Calculated properties

With PBEsol, we obtain for LaH2F (space group P6/mmm) (-1% uniaxial strain along [11-20]) a frequency of the lowest Γ-point optical mode (negative values denote imaginary frequencies) of 50.18 1/cm and an average electronic part of the relative permittivity of 3.975.
Calculations on Pt4GeSi (space group Pmmn) with PBE yield a density of 15.53 g/cm^3, a ⟨dNN⟩ of 2.431 angstrom, a unit-cell edge length a of 4.337 angstrom, a unit-cell parameter b of 6.278 angstrom, a cell parameter along the c axis of 6.918 angstrom and an average Pt-site bond length (first coordination sphere) of 2.864 angstrom.
With r²SCAN, we obtain for lepidocrocite (HFeO2) (space group Cmcm) (remark: not the ground state) a highest spin moment of any atom of 4.176 μB. When HFeO2 (Pnma) is measured, the ordered moment is 3.64 μB (for Fe, at 65 K, by neutron diffraction, on a powder).
With PBEsol, we obtain for ZnSiN2 (space group R3m) (biaxially strained by -1.2% in the (0001) plane) a unit-cell edge length a of 3.022 angstrom, a cell parameter along the c axis of 15.59 angstrom, a density of 4.909 g/cm^3, a ⟨dNN⟩ of 1.771 angstrom, a minimum first-shell coordination distance d_min of Zn of 1.925 angstrom and a longest Zn–X distance (X = first-shell neighbor) of 2.087 angstrom.
Calculations on Hf3SnO8 (space group Amm2) with PBEsol yield a mh* (harmonic average over directions) of 1.448 mₑ.
Calculations on BaMoS3 (space group P6_3/mmc) (biaxially strained by +1.6% in the (11-20) plane) with PW91 yield a D(E) averaged from about 0.2 eV below to about 0.2 eV above EF of 0.390 states/eV per atom, a near-EF spin polarization of 65.78 % and a highest spin moment of any atom of 1.169 μB.
Calculations on W6C5 (space group C2/m) (+0.5% [100] uniaxial strain) with PBE yield an average volume per atom of 11.1 A^3/atom.
Calculations on Ga2SbCl (space group P-6m2) with rev-vdW-DF2 yield a formation enthalpy of -0.26 eV/atom.
Calculations on MoP (space group I41md) with LDA yield a bulk modulus B of 247 GPa. As measured, MoP (WC-type hexagonal, P-6m2) has a bulk modulus of 213 GPa (powder, 300 K, high-pressure synchrotron XRD).
Calculations on Sr2ZrTiO6 (space group I4/m) (biaxially strained by -3% in the (110) plane) with PBEsol (remark: doubtful: the result may have an error that comes from the set-up or the analysis) yield a CBM effective mass of 0.76 mₑ.
Calculations on Al4PAs3 (space group I-42m) with GW (G0W0@PBE) yield a computed direct band gap of 2.131 eV.
Calculations on Ge2S3Te (space group P3m1) with PBE+D3(BJ) yield a computed E_gap of 0.00 eV.
With PBE, we obtain for LiNO3 (space group R3m) (remark: without LO-TO splitting) a highest-frequency Γ mode without LO–TO splitting of 1364 1/cm. Measurements on LiNO3 (R-3c) find a highest zone-centre phonon of 1385 cm⁻¹ (single crystal, polarized Raman spectroscopy).
With GLLB-SC, we obtain for AgCu3O2 (space group Cmce) (+1% uniaxial strain along [100]) a computed direct band gap of 0.990 eV.
Calculations on SrPb3 (space group Pm-3m) with MACE-MPA-0 (machine-learned potential) yield a longitudinal wave velocity of the polycrystalline aggregate of 2.400 km s⁻¹, a polycrystalline transverse sound velocity of 1.333 km s⁻¹ and a θD from elastic constants of 139.1 K. When SrPb3 (Pm-3m) is measured, the Debye temperature is 135 K (by heat capacity, on a polycrystal).
With PET-OMat-S (machine-learned potential), we obtain for rutile SnO2 (space group P42/mnm) (remark: without LO-TO splitting) a highest-frequency Γ mode without LO–TO splitting of 704 1/cm. Experimentally, it has a highest zone-centre phonon of 779.5 cm⁻¹ (rutile, powder, 80 K, Raman spectroscopy).
With PBE, we obtain for Be7Nb3Ni4 (space group Cmcm) a formation enthalpy of -0.23 eV/atom.
Calculations on Sr3Al2Sn2 (space group Immm) (+1.5% biaxial strain in the (001) plane) with PBEsol yield a unit-cell edge length a of 4.528 angstrom, a unit-cell parameter b of 4.960 angstrom, a cell parameter along the c axis of 19.68 angstrom, a density of 4.164 g/cm^3, a ⟨dNN⟩ of 2.985 angstrom and a minimum first-shell coordination distance d_min of Sn of 2.729 angstrom. Experimentally, Sr3Al2Sn2 (Immm) has a = 4.465, b = 4.944, c = 19.795 Å (diffraction, on the paper's own axes).
With PBE+D3(BJ), we obtain for MgS (space group P3m1) (biaxially strained by +2% in the (0001) plane) an average electronic part of the relative permittivity of 4.029, a long-wavelength refractive index n∞ averaged over polarisation directions of 2.007 and an extraordinary minus ordinary refractive index of -0.001. In the lab, unstrained MgS (Fm-3m) shows a refractive index of 2.271 (at 589 nm, 298 K). In the lab, unstrained MgS (rock-salt, Fm-3m) shows an electronic permittivity of 5.11.
Calculations on B1 HfN with RPBE+SOC yield a bulk modulus B of 251 GPa. In experiments on it, the bulk modulus is 260 GPa.
With PBE, we obtain for MgLa6Al (space group P4/mmm) (+2% uniaxial strain along [001]) a D(E) averaged from about 0.2 eV below to about 0.2 eV above EF of 1.203 states/eV per atom.
Calculations on tetragonal BaO2 with PBE yield an average volume per atom of 17.0 A^3/atom. In experiments on it, the volume is 16.52 Å³/atom (diffraction).
With PBE+D3(BJ), we obtain for VSn2S6 (space group P-3m1) a frequency of the lowest Γ-point optical mode (negative values denote imaginary frequencies) of -154.8 1/cm.
Calculations on GaB2As3 (space group Imm2) (biaxially strained by +1% in the (001) plane) with HSE06@PBE yield a computed E_gap of 1.17 eV.
With revTPSS, we obtain for TaHfC2 (space group P-3m1) an average volume per atom of 12.3 A^3/atom.
Calculations on Si2CN4 (space group Aea2) (+2.4% (001) biaxial strain, out-of-plane dimension fixed) with WC yield a computed E_gap of 4.14 eV.
Calculations on Sn3SSeTe (space group P3m1) with PET-MAD-S 1.6 (machine-learned potential) yield a bulk modulus B of 30 GPa.
With MACE-MPA-0 (machine-learned potential), we obtain for BaSrNb2O6 (space group P4/mmm) (-2.25% (001) biaxial strain, out-of-plane dimension fixed) a strain energy Es of 19.25 meV atom⁻¹ and an average in-plane stress (tensile positive) of -10.64 GPa.
With PBEsol, we obtain for Hg2SSe (space group P3m1) a formation enthalpy of -0.18 eV/atom.
With PBEsol, we obtain for In3AsSb2 (space group P3m1) (biaxially strained by +1.5% in the (0001) plane) an average volume per atom of 33.2 A^3/atom.
With PBE, we obtain for Sc4In3N7 (space group C2/m) (+2% [010] uniaxial strain) a CBM effective mass of 0.90 mₑ.
Calculations on NaLiBa2As2 (space group P-62m) with PBEsol yield a mh* (harmonic average over directions) of 0.244 mₑ.